Simulation summary

Crystal	Space group	System	Theory	Remark	Result	experiment
Bi1 Lu1 Rb2 S4	P2/m	at 4 GPa	DFT (PBEsol)	without LO-TO splitting	highest zone-center phonon frequency 282 cm⁻¹	-
Al1 As2 Ga3 Sb2	P3m1	-3% biaxial strain in the (11-20) plane, other dimensions held	DFT (PBEsol)	-	energy relative to the unstrained cell 21.92 meV/atom; mean in-plane stress, positive in tension -4.896 GPa	-
MgCd4O5	I-4	-0.75% uniaxial strain along [001]	MACE-MPA-0 (machine-learned potential)	without LO-TO splitting	highest zone-center phonon frequency 477 cm⁻¹	-
bismuthinite (bismuth trisulfide)	-	-	rVV10	-	volume 26.0 Å³ per atom	volume = 25.36 Å³/atom (diffraction)
Al1 As2 Ga3 P2	R3m	-	DFT (PBEsol)	-	volume 21.4 Å³ per atom	-
P1 Pd2 Sn1 Sr1	I4mm	-	PET-OMAD-S (machine-learned potential)	-	formation energy -0.79 eV per atom	-
O6 Se1 Sr3	R-3	-	DFT (PBEsol)	-	mean electron effective mass 0.54 electron masses	-
RbTaO3	R-3	-	DFT (PBEsol)	-	bulk modulus 74 GPa	-